DFT results

Calculations on Na3AlB2O6 in No. 164 (start: r²SCAN) with GW (G0W0 from r2SCAN) yield a theoretical band-gap energy of 6.24 eV.

With HSE06, we obtain for lead chloroiodide in No. 62 a theoretical band-gap energy of 3.53 eV.

Calculations on Cr3RbTeO8 in No. 12 with r2SCAN+U yield a theoretical band-gap energy of 1.78 eV.

With r2SCAN+rVV10, we obtain for GdBa2KTe4 in No. 139 a theoretical band-gap energy of 1.62 eV.

Calculations on Li5ReN4 in Pmmn with HSE06 yield a theoretical band-gap energy of 4.08 eV.

Calculations on AlBeLiO3 in No. 186 with HSE06 yield a theoretical band-gap energy of 8.85 eV.

With G0W0 with spin-orbit coupling, we obtain for BaHF3 in No. 136 a theoretical band-gap energy of 9.95 eV.

Calculations on sodium hydrogen fluoride in No. 140 with HSE06 yield a theoretical band-gap energy of 9.46 eV.

Calculations on CaBaB4O8 in No. 3 with r2SCAN yield a theoretical band-gap energy of 5.25 eV.

Calculations on HfCs2Te3 in No. 63 with HSE06 yield a theoretical band-gap energy of 1.68 eV.

With r2SCAN, we obtain for ZnMgRb2F6 in No. 225 a theoretical band-gap energy of 6.59 eV.

Experimentally, Ag2Se (orthorhombic, P212121) has a band gap of 0.15 eV. Calculations on Ag2Se in Pbcm with HSE06 yield a theoretical band-gap energy of 1.34 eV.

With HSEsol, we obtain for InHg2AgTe4 in No. 82 a theoretical band-gap energy of 0.42 eV.

Experiment gives AgTlSe2 (phase not stated) a band gap of 0.7 eV. With HSE06, we obtain for chalcopyrite AgTlSe2 a theoretical band-gap energy of 0.06 eV.

Experiment gives Ni3V2O8 (Kagome staircase, Cmce) a band gap of 2.29 eV (single crystal, 300 K, optical absorption). With r2SCAN+U, we obtain for nickel orthovanadate in No. 166 a theoretical band-gap energy of 2.67 eV.

With HSE06, we obtain for TlScF4 in C2/c a theoretical band-gap energy of 5.41 eV.

Calculations on NiSc in No. 221 with r2SCAN yield a theoretical band-gap energy of 0.00 eV.

Calculations on AgLiRb2Cl6 in No. 139 with HSE06 yield a theoretical band-gap energy of 1.04 eV.

Calculations on AlGaCdS4 in No. 82 with an optimally tuned hybrid with spin-orbit coupling yield a theoretical band-gap energy of 4.51 eV.

With HSE06, we obtain for Ti3KCl6 in No. 148 a theoretical band-gap energy of 0.58 eV.

Calculations on TaTe2Br6 in P-1 with HSE06 yield a theoretical band-gap energy of 1.40 eV.

With r2SCAN, we obtain for Li2FeN2 in Ibam a theoretical band-gap energy of 0.00 eV.

With r2SCAN, we obtain for BiNdRa2O6 in No. 87 (remark: 4f levels left out) a theoretical band-gap energy of 2.61 eV.

Measurements on MoTe2 (P21/m) find a band gap of 0.01 eV (film, 1 layer, Arrhenius fit of resistance near charge neutrality). Calculations on molybdenum(IV) telluride in No. 11 with HSE06 yield a theoretical band-gap energy of 0.00 eV.